{"formula": "AgNaSe", "sg": "P63/mmc", "xc": "PBEsol", "lowest ω_opt(Γ) (< 0 if imaginary) [1/cm]": -25.39}
{"formula": "AlYO2S", "sg": "P4mm", "case": "with the lattice vectors of BiAlO2S", "xc": "HSE06", "lowest ω_opt(Γ) (< 0 if imaginary) [1/cm]": 186.0}
{"formula": "Sn6S5Se", "sg": "P-3m1", "xc": "HSE06", "lowest ω_opt(Γ) (< 0 if imaginary) [1/cm]": -71.39}
{"formula": "ScMgS2", "sg": "R-3m", "xc": "HISS", "lowest ω_opt(Γ) (< 0 if imaginary) [1/cm]": 205.5}
{"formula": "zinc-blende ZnSe", "sg": "F-43m", "case": "under uniaxial strain of -1.5% in the [111] direction", "xc": "PBEsol", "lowest ω_opt(Γ) (< 0 if imaginary) [1/cm]": 211.4, "average lattice thermal conductivity at 300 K [W/mK]": 19.91, "lattice thermal conductivity perpendicular to the c axis at 300 K [W/mK]": 19.32, "phonon thermal conductivity along the c-axis at 300 K [W/mK]": 21.11, "isotropic average of the lattice thermal conductivity tensor at 300 K in the absence of isotopic disorder [W/mK]": 20.96, "experimental value": "unstrained ZnSe (F-43m): thermal conductivity 19 W/(m K) (300 K), thermal conductivity 18 W/(m K) (300 K, CVD material)"}
{"formula": "SnCdS3", "sg": "R-3", "case": "with the lattice vectors of ZnSnS3", "xc": "r2SCAN+D3(BJ)", "lowest ω_opt(Γ) (< 0 if imaginary) [1/cm]": 49.44}
{"formula": "VCu3S3Se", "sg": "R3m", "case": "under uniaxial strain of -0.75% in the [11-20] direction", "xc": "r2SCAN", "lowest ω_opt(Γ) (< 0 if imaginary) [1/cm]": 87.33, "orientationally averaged electronic relative permittivity ε_r,∞": 7.096, "polarization-averaged long-wavelength refractive index": 2.664}
{"formula": "ZnAu2GeTe4", "sg": "I-4", "case": "with the lattice vectors of Ag2ZnGeTe4", "xc": "PET-OMat-S (machine-learned potential)", "lowest ω_opt(Γ) (< 0 if imaginary) [1/cm]": 19.49}
{"formula": "SnHgCuNaS4", "sg": "I-4", "xc": "MACE-MPA-0 (machine-learned potential)", "lowest ω_opt(Γ) (< 0 if imaginary) [1/cm]": 44.31}
{"formula": "B3AlP3As", "sg": "Amm2", "case": "under 4.5 GPa pressure", "xc": "MACE-MPA-0 (machine-learned potential)", "lowest ω_opt(Γ) (< 0 if imaginary) [1/cm]": 82.62}
{"formula": "HfCdN2", "sg": "I41/amd", "case": "with the lattice vectors of MgHfN2", "xc": "PET-OMat-S (machine-learned potential)", "lowest ω_opt(Γ) (< 0 if imaginary) [1/cm]": 82.43}
{"formula": "Ta5Ge", "sg": "Cmmm", "xc": "PBEsol", "lowest ω_opt(Γ) (< 0 if imaginary) [1/cm]": 47.40}
{"formula": "Zr3TaCN3", "sg": "Pmm2", "xc": "PBEsol", "lowest ω_opt(Γ) (< 0 if imaginary) [1/cm]": 113.9, "electron-phonon coupling strength λ": 0.848, "mean free path l_e of conduction electrons at 300 K [nm]": 4.264}
{"formula": "MgAgZn2", "sg": "I4/mmm", "xc": "PET-MAD-S 1.6 (machine-learned potential)", "lowest ω_opt(Γ) (< 0 if imaginary) [1/cm]": 113.5}
{"formula": "TiIrRuCu", "sg": "Pmmm", "xc": "PET-OMAD-S (machine-learned potential)", "lowest ω_opt(Γ) (< 0 if imaginary) [1/cm]": 133.4}
{"formula": "AlBa3O", "sg": "Pm-3m", "xc": "PET-OMAD-S (machine-learned potential)", "lowest ω_opt(Γ) (< 0 if imaginary) [1/cm]": 26.66}
{"formula": "AgLaBaS3", "sg": "Cmcm", "case": "+3% [001] uniaxial strain, lateral dimensions fixed", "xc": "r2SCAN", "lowest ω_opt(Γ) (< 0 if imaginary) [1/cm]": 46.23}
{"formula": "Cs4Mg2Pb2As3P", "sg": "Fmm2", "xc": "PBEsol", "lowest ω_opt(Γ) (< 0 if imaginary) [1/cm]": -69.61}
{"formula": "CdCu4Sc", "sg": "F-43m", "xc": "PET-MAD-S 1.6 (machine-learned potential)", "lowest ω_opt(Γ) (< 0 if imaginary) [1/cm]": 117.8}
{"formula": "NbPtCuAl", "sg": "F-43m", "xc": "PBEsol", "lowest ω_opt(Γ) (< 0 if imaginary) [1/cm]": 110.0}
{"formula": "inverse perovskite SnSr3O", "xc": "r2SCAN", "lowest ω_opt(Γ) (< 0 if imaginary) [1/cm]": 85.20}
{"formula": "AlReSi", "sg": "I4mm", "xc": "r2SCAN", "lowest ω_opt(Γ) (< 0 if imaginary) [1/cm]": 264.2, "average lattice thermal conductivity at 300 K [W/mK]": 24.56, "lattice thermal conductivity perpendicular to the c axis at 300 K [W/mK]": 25.21, "phonon thermal conductivity along the c-axis at 300 K [W/mK]": 23.25, "isotropic average of the lattice thermal conductivity tensor at 300 K in the absence of isotopic disorder [W/mK]": 24.87}
{"formula": "Zn2Mg3Te5", "sg": "I-4m2", "case": "under uniaxial strain of +1.5% in the [001] direction", "xc": "r2SCAN", "lowest ω_opt(Γ) (< 0 if imaginary) [1/cm]": 35.03, "orientationally averaged electronic relative permittivity ε_r,∞": 5.974, "polarization-averaged long-wavelength refractive index": 2.444, "birefringence (n_e − n_o)": -0.025}
{"formula": "VCrNi8", "sg": "P4/m", "case": "+2.4% biaxial strain in the (001) plane", "xc": "r2SCAN", "lowest ω_opt(Γ) (< 0 if imaginary) [1/cm]": 145.5}
{"formula": "Au2InGaO4", "sg": "Pnnm", "xc": "PBEsol", "lowest ω_opt(Γ) (< 0 if imaginary) [1/cm]": 39.92}
{"formula": "CaSiF6", "sg": "Fm-3m", "case": "on the lattice of CaTiF6", "xc": "PBEsol", "lowest ω_opt(Γ) (< 0 if imaginary) [1/cm]": 87.64, "orientationally averaged electronic relative permittivity ε_r,∞": 1.785, "polarization-averaged long-wavelength refractive index": 1.336, "birefringence (n_e − n_o)": 0.000}
{"formula": "HfRu2B2", "sg": "I4/mmm", "case": "at 8 GPa", "xc": "r2SCAN", "lowest ω_opt(Γ) (< 0 if imaginary) [1/cm]": 129.2}
{"formula": "AuIn2", "sg": "R-3m", "xc": "PBEsol", "lowest ω_opt(Γ) (< 0 if imaginary) [1/cm]": 67.91}
{"formula": "AlVO4", "sg": "F-43m", "xc": "PBEsol", "lowest ω_opt(Γ) (< 0 if imaginary) [1/cm]": 12.13}
{"formula": "C15 TaV2", "sg": "Fd-3m", "xc": "HSE06", "lowest ω_opt(Γ) (< 0 if imaginary) [1/cm]": 18.72}
{"formula": "Sn2C3Si3", "sg": "Cmm2", "xc": "LDA", "lowest ω_opt(Γ) (< 0 if imaginary) [1/cm]": -127.8}
{"formula": "Sn5SSeTe3", "sg": "Cm", "xc": "r2SCAN", "lowest ω_opt(Γ) (< 0 if imaginary) [1/cm]": 33.65}